We ran DFT-HSE06 on CuFeO3 [R-3, no. 148] and found that its calculated minimum vertical gap between the valence and conduction bands is 1.61 eV.

When CuZn2AlTe4 [I-42m] is calculated with DFT-HSE06, the calculated minimum vertical gap between the valence and conduction bands is 2.19 eV and the calculated energy gap including spin-orbit interaction is 1.94 eV.

When Fe5SiO8 [R3m, no. 160] is calculated with r2SCAN+U, the calculated minimum vertical gap between the valence and conduction bands is 0.93 eV.

When MgSc2S4 thiospinel is calculated with DFT-HSE06, the calculated minimum vertical gap between the valence and conduction bands is 2.63 eV. As measured, it has a band gap of 3.0 eV (powder, 300 K, optical).

We ran r2SCAN0 on LuGaO3 [P6_3cm, no. 185] and found that its calculated minimum vertical gap between the valence and conduction bands is 5.82 eV, its calculated energy gap including spin-orbit interaction is 5.80 eV, its D_calc is 8.34 g/cc and its decomposition energy ΔEd (compound minus competing phases) is 20 meV per atom. In experiments on LuGaO3 (phase not stated), the density is 8.8 g/cm³.

When Na6TeO6 [R-3, no. 148] is calculated with DFT-HSE06, the calculated minimum vertical gap between the valence and conduction bands is 3.82 eV.

We ran DFT-HSE06 on Ba2OTe [P4/nmm] and found that its calculated minimum vertical gap between the valence and conduction bands is 1.61 eV. Experimentally, it has an optical gap of 3.0 eV (approximate value).

We ran r2SCAN+U on 1T-Li2NiO2 and found that its calculated minimum vertical gap between the valence and conduction bands is 4.07 eV.

When CsBaPS4 [Pnma, no. 62] is calculated with DFT-HSE06, the calculated minimum vertical gap between the valence and conduction bands is 3.50 eV.

When Y4In2O9 [P2_1/c, no. 14] is calculated with DFT-HSE06, the calculated minimum vertical gap between the valence and conduction bands is 3.75 eV.

We ran DFT-HSE06 on Cu2VO5 [Pnnm, no. 58] and found that its calculated minimum vertical gap between the valence and conduction bands is 2.00 eV, its D_calc is 4.00 g/cc and its decomposition energy ΔEd (compound minus competing phases) is 123 meV per atom.

We ran DFT-HSE06 on RbH3P2O6 [P-1, no. 2] and found that its calculated minimum vertical gap between the valence and conduction bands is 7.53 eV.